Simulation summary

PBE0 predicts that F24In7LiSi4 in P-43m has a volume of 17.1 Å³ per atom.
r2SCAN gives zircon-type O4SmV a volume of 14.0 Å³ per atom. Experimentally, it has a volume of 13.89 Å³/atom (diffraction).
r2SCAN gives Br4ORbW in C2/m a volume of 29.1 Å³ per atom.
PBEsol gives intermetallic RbY3Pt8 in R3m a volume of 18.6 Å³ per atom.
r2SCAN predicts that intermetallic Li2CuGa2 in R-3m has a volume of 13.6 Å³ per atom.
r2SCAN gives AsCuGa2Se2 in Cm a volume of 22.2 Å³ per atom.
r2SCAN predicts that NdCoGaH in P4/nmm has a volume of 15.8 Å³ per atom.
r2SCAN gives CoSbSe in P2/m a volume of 18.9 Å³ per atom.
r2SCAN gives MnNi4Ga3 in P4/mmm a volume of 12.0 Å³ per atom.
r2SCAN+rVV10 gives SnI4 (tin iodide) in P21/c a volume of 45.0 Å³ per atom. In experiments on SnI4 (Pa-3), the volume is 46.07 Å³/atom (diffraction).
r2SCAN predicts that intermetallic Nb3Mo7 in C2/m has a volume of 16.2 Å³ per atom.
r2SCAN gives ScTaGe (scandium tantalum germanide) in I4/mmm a volume of 18.9 Å³ per atom.
r2SCAN+U predicts that uvarovite (Ca3Cr2O12Si3) has a volume of 10.8 Å³ per atom. Measurements on it find a volume of 10.79 Å³/atom (diffraction).
r2SCAN predicts that TiGaAl2 in P4/mmm has a volume of 15.3 Å³ per atom.
r2SCAN+rVV10 predicts that Na2AuAs (sodium gold arsenide) in Cmcm has a volume of 21.8 Å³ per atom.
r2SCAN predicts that intermetallic HfZr2Mn8Al in P3m1 has a volume of 15.6 Å³ per atom.
r2SCAN gives B3O6Sc in Ibam a volume of 8.9 Å³ per atom.
r2SCAN predicts that intermetallic Au2TiAl in Fm-3m has a volume of 16.5 Å³ per atom.
r2SCANh gives MgSnN2 in Pna21 a volume of 13.8 Å³ per atom.
HSE06 predicts that BCl2KO3Zn2 in R32 has a volume of 21.1 Å³ per atom.
PBEsol predicts that intermetallic MoCr7 in R-3m has a volume of 11.7 Å³ per atom.
r2SCAN gives K4Sn2Si3O12 in R-3c a volume of 13.4 Å³ per atom.
r2SCAN predicts that intermetallic Fe4Ag in Fmmm has a volume of 13.1 Å³ per atom.
r2SCAN predicts that intermetallic Pd3Al in Pm-3m has a volume of 14.5 Å³ per atom.